We ran TPSS on MgPdAu6 (I4/mmm, #139) and found that its V/N is 17.0 A^3/atom.
We ran PET-OMat-S (machine-learned potential) on LaCoSn6 (P4/mmm, #123) (under 1 GPa pressure) and found that its V/N is 26.4 A^3/atom.
When Ti5C2N3 (Immm) (+1.5% biaxial strain in the (001) plane) is calculated with PBEsol, the V/N is 9.7 A^3/atom.
When Sr5Ag (P4/mmm, #123) is calculated with PBEsol, the V/N is 43.3 A^3/atom.
When InZrN2 (P4/mmm, #123) is calculated with PBEsol, the V/N is 12.5 A^3/atom.
When ordered Zr1.5Ti0.5CSn (P3m1, #156) is calculated with PET-OMAD-S (machine-learned potential), the V/N is 16.8 A^3/atom.
We ran PBEsol on PdCu2Sn4 (C2/m, #12) and found that its V/N is 19.6 A^3/atom.
We ran HISS+SOC on HfNi4Cd (F-43m, #216) and found that its V/N is 13.0 A^3/atom.
In the lab, unstrained UCo2Ge2 (I4/mmm) shows a volume of 15.81 Å³/atom (diffraction). We ran HSE06 on UCo2Ge2 (I4/mmm, #139) ((001) plane strained biaxially by +1.6%) (remark: doubtful) and found that its V/N is 17.1 A^3/atom.
When ordered Hf0.5Zr0.5S1.75Se0.25 (P3m1, #156) (under uniaxial strain of +1% in the [0001] direction) is calculated with HSE06+D3, the V/N is 23.6 A^3/atom.
When HgZn2Te3 (Imm2) is calculated with r²SCAN, the V/N is 30.7 A^3/atom.
When Pt5Cu3 (P4/mmm, #123) is calculated with MACE-MPA-0 (machine-learned potential), the V/N is 14.3 A^3/atom.
We ran LAK on Ir8Te5S7 (P1) and found that its V/N is 19.6 A^3/atom.
When Fe3Si2 (R-3m, #166) ((0001) plane strained biaxially by -1.5%) is calculated with PET-OMat-S (machine-learned potential), the V/N is 12.3 A^3/atom.
When Hf4SnBN4 (I4/m, #87) is calculated with MACE-MPA-0 (machine-learned potential), the V/N is 12.5 A^3/atom.
When La3CuTiS7 (P6_3, #173) is calculated with PBEsol, the V/N is 22.0 A^3/atom.